Computed values

Q: What does PET-OMat-S (machine-learned potential) give for CrNi3 (R-3m)?
A: The average volume per atom is 10.9 Å^3/atom.

Q: What does PBEsol give for Mg3CuO4 (C2/m, #12)?
A: The average volume per atom is 9.3 Å^3/atom.

Q: What does LDA give for NaAgSe (P4/nmm, #129) (+1.5% biaxial strain in the (001) plane)?
A: The average volume per atom is 20.5 Å^3/atom.

Q: What does r2SCAN give for TaMo (R-3m, #166) (+3% biaxial strain in the (0001) plane)?
A: The average volume per atom is 17.3 Å^3/atom.

Q: What does MACE-MPA-0 (machine-learned potential) give for BeZn2S2Te (Imm2, #44)?
A: The average volume per atom is 21.0 Å^3/atom.

Task: estimate the PET-MAD-S 1.6+D3(BJ) (machine-learned potential) result for ordered W0.5Mo0.5SSe (P3m1, #156) (at 0.5 GPa).
Answer: average volume per atom 19.0 Å^3/atom

Task: estimate the SevenNet-0 (machine-learned potential) result for ordered Ba0.5Ca0.5SnO3 (Amm2, #38).
Answer: average volume per atom 14.1 Å^3/atom

Task: estimate the PET-OMat-S (machine-learned potential) result for MnS (I-4m2, #119) (remark: doubtful).
Answer: average volume per atom 22.6 Å^3/atom
Measurements on MnS (F-43m) find a volume of 21.95 Å³/atom (diffraction).

Task: estimate the revPBE result for Co3PdPt2 (P3m1).
Answer: average volume per atom 13.8 Å^3/atom

Q: What does PET-OMat-S (machine-learned potential) give for In3P2As (I-4m2, #119)?
A: The average volume per atom is 27.5 Å^3/atom.

Task: estimate the PBE result for InTe (Fm-3m).
Answer: average volume per atom 31.1 Å^3/atom
Measurements on it find a volume of 29.22 Å³/atom (diffraction).

Q: What does MACE-MPA-0 (machine-learned potential) give for NiCu (Pmmn, #59) (+0.75% biaxial strain in the (001) plane)?
A: The average volume per atom is 11.4 Å^3/atom.

Task: estimate the PBEsol result for RbTl2Bi (Fm-3m, #225).
Answer: average volume per atom 33.3 Å^3/atom

Q: What does revPBE give for NiAgIn (P3m1)?
A: The average volume per atom is 17.4 Å^3/atom.

Q: What does PBEsol give for Sc2InN3 (P4/mmm, #123) (+1.5% uniaxial strain along [001])?
A: The average volume per atom is 11.7 Å^3/atom.

Q: What does PBEsol give for HfSnSe4 (Cmmm, #65)?
A: The average volume per atom is 26.3 Å^3/atom.

Task: estimate the PBEsol result for YAl3Ga2N6 (P3m1, #156).
Answer: average volume per atom 9.6 Å^3/atom

Q: What does optB86b-vdW give for AlBNP (P-6m2, #187)?
A: The average volume per atom is 15.5 Å^3/atom.

Q: What does r2SCAN give for HfW (P4/mmm, #123)?
A: The average volume per atom is 18.5 Å^3/atom.

Q: What does PBEsol give for C15 CaAl2 (Fd-3m, #227) (at 1 GPa)?
A: The average volume per atom is 20.5 Å^3/atom.
Measurements on CaAl2 (Fd-3m) at ambient pressure find a volume of 21.49 Å³/atom (diffraction).

Task: estimate the PET-OMat-S (machine-learned potential) result for Na2CuP (Cmcm, #63).
Answer: average volume per atom 19.8 Å^3/atom
Experimentally, it has a volume of 20.05 Å³/atom (diffraction).

Q: What does SevenNet-l3i5 (machine-learned potential) give for CoCuAl2 (P4/mmm, #123) (remark: doubtful: it relaxed to a cell whose proportions differ from the given one's by over 8%)?
A: The average volume per atom is 12.8 Å^3/atom.

Task: estimate the PBEsol result for face-centered cubic La.
Answer: average volume per atom 34.1 Å^3/atom
In experiments on it, the volume is 37.13 Å³/atom (diffraction).

Task: estimate the PET-OMat-S (machine-learned potential) result for L12 FePd3.
Answer: average volume per atom 14.7 Å^3/atom

Q: What does MACE-MPA-0 (machine-learned potential) give for MgCdZnO3 (Imm2, #44) (+3% uniaxial strain along [100])?
A: The average volume per atom is 13.8 Å^3/atom.

Q: What does PET-OMat-S (machine-learned potential) give for Mg2AuIn (Pmm2, #25)?
A: The average volume per atom is 21.0 Å^3/atom.

Task: estimate the PBEsol result for In2O3 (C2/m, #12).
Answer: average volume per atom 13.2 Å^3/atom
In the lab, In2O3 (R-3c) shows a volume of 12.61 Å³/atom (diffraction).

Q: What does optB86b-vdW give for PdNiGe2 (Pmn2_1, #31) (-0.8% biaxial strain in the (010) plane)?
A: The average volume per atom is 15.0 Å^3/atom.

Q: What does PBEsol give for 15R-ZnS (at 6 GPa)?
A: The average volume per atom is 18.0 Å^3/atom.
Experimentally, ZnS (15-layer polytype, R3m) at ambient pressure has a volume of 19.85 Å³/atom (diffraction).

Task: estimate the PET-OMAD-S (machine-learned potential) result for Au3Ag3Sn2 (Pmm2, #25) (-0.8% uniaxial strain along [010]).
Answer: average volume per atom 18.8 Å^3/atom

Task: estimate the PET-OMAD-S+D3(BJ) (machine-learned potential) result for Ga2AlAs3 (P3m1, #156).
Answer: average volume per atom 22.1 Å^3/atom

Task: estimate the CHGNet 0.3.0 (machine-learned potential) result for Ru4Ir (P-3m1, #164) (-1.5% uniaxial strain along [0001]).
Answer: average volume per atom 14.0 Å^3/atom